LDA predicts that As5 In6 P1 (Cm, no. 8) (remark: doubtful: it includes the strain energy of another functional's geometry) has a formation energy per atom of -0.20 eV atom⁻¹.

GFN1-xTB (tight binding) predicts that Ge9 Si2 Sn1 (Cm, no. 8) (+4.5% uniaxial strain along [010]) has an energy relative to the unstrained structure of 12.33 meV atom⁻¹ and a uniaxial stress (tension positive) of 3.357 GPa.

r²SCAN gives Al2 Co1 Ni1 (P2₁, no. 4) (-1% uniaxial strain along [100]) a V/N of 11.8 Å³/atom.

PBEsol gives C1 Pb2 (Imma, no. 74) a formation energy per atom of 0.79 eV atom⁻¹.

As measured, CuAlO2 (rhombohedral, R-3m) has a density of 5.104 g/cm³ (X-ray). PBE predicts that CuAlO2 (P4mm) has a mass density of 4.630 g/cc, an average nearest-neighbour interatomic distance of 1.952 angstrom, a lattice parameter along the a axis of 3.642 angstrom, a c-axis length of 3.313 angstrom and a mean distance between the aluminum site and the 4 closest atoms of 1.822 angstrom.

r²SCAN gives Hf1 Nb1 O4 (P4̄m2, no. 115) a formation energy per atom of -3.16 eV atom⁻¹.

PBE+U predicts that Cs4Mn3HgF12 (R-3m) has a lattice parameter along the a axis of 6.484 angstrom and a c-axis length of 31.89 angstrom.

PBE predicts that Hf1 O6 Sn1 Zn2 (R3, no. 146) has an isotropic shear modulus μ (Hill approximation) of 75.32 GPa, an isotropic Young's modulus in the Voigt–Reuss–Hill (VRH) scheme of 187.7 GPa, a C11 of 254.9 GPa, a C12 of 92.59 GPa and a C13 of 63.72 GPa.

TPSS predicts that Sr2ZrTiO6 (I4/m) (at 6 GPa) has a calculated smallest valence-to-conduction band gap at the same k-point of 3.102 eV.

r²SCAN gives TaTiN2 (Cm) a mean distance between the titanium site and the 4 closest atoms of 2.002 angstrom.

r²SCAN gives Ag11 Ni1 Sb1 Sn3 (Pm, no. 6) (-3% biaxial strain in the (100) plane, other dimensions held) an average nearest-neighbour interatomic distance of 2.802 angstrom, a shortest Sb–neighbor distance in the first coordination shell of 2.658 angstrom and a d_max from Sb to its first coordination shell of 3.168 angstrom.

r²SCAN predicts that Al3 In2 N7 Sc2 (R3m, no. 160) (-2% biaxial strain in the (0001) plane) has an electron effective mass m* of 0.56 m₀.

r²SCAN predicts that ordered Pt₂Ge₀.₅Sn₀.₅ (P6̄m2, no. 187) has a density of states N(E) averaged over approximately EF ± 0.2 eV of 0.522 states/eV per atom.

When MgO (Fm-3m) is measured, the Young's modulus is 310 GPa (at room temperature, on a single crystal). When MgO (rock salt, Fm-3m) is measured, the shear modulus is 130 GPa (293 K). rigid-ion Morse (force field) predicts that wurtzite magnesium monoxide has an isotropic shear modulus μ (Hill approximation) of 28.04 GPa, an isotropic Young's modulus in the Voigt–Reuss–Hill (VRH) scheme of 77.80 GPa, a C11 of 171.6 GPa, a C12 of 116.5 GPa, a C13 of 103.4 GPa and a C33 of 109.0 GPa.

PBE gives C5 Hf1 Nb2 Ta2 (R3̄m, no. 166) (-3% biaxial strain in the (0001) plane) a V/N of 11.0 Å³/atom.

PBE gives Rb3Na2Br5 (I4/mmm) (at 4 GPa) a V/N of 31.0 Å³/atom.

LDA gives Ga1 Lu3 O6 (R3, no. 146) a calculated smallest valence-to-conduction band gap at the same k-point of 3.932 eV.

r²SCAN gives In5AlP6 (Cm) a calculated smallest valence-to-conduction band gap at the same k-point of 1.393 eV.

r²SCAN gives Ge1 Ni1 Pd1 (P3m1, no. 156) a density of states N(E) averaged over approximately EF ± 0.2 eV of 0.493 states/eV per atom.

Experimentally, InN (rock-salt, Fm-3m) has a bulk modulus of 163 GPa (high-pressure phase, zero-pressure value, energy-dispersive XRD). PBEsol predicts that rock-salt InN (Fm-3m) (at 3 GPa) has a bulk modulus K of 185 GPa.

PBEsol predicts that ordered AlP₀.₅As₀.₅ (Pmn2₁, no. 31) (remark: doubtful) has a hole effective mass (harmonic mean over directions) of 0.447 m₀.

revPBE gives ordered Sn₁.₅Ge₀.₅C (I4̄m2, no. 119) a V/N of 21.0 Å³/atom.

PBE predicts that Mo1 Ta3 (P2/m, no. 10) (on the lattice of W3Mo) has a density of states N(E) averaged over approximately EF ± 0.2 eV of 0.932 states/eV per atom.

MACE-MPA-0 (machine-learned potential) gives ordered CuIn₀.₅Ga₀.₅O₂ (P3̄m1, no. 164) (at 3 GPa) a V/N of 12.6 Å³/atom.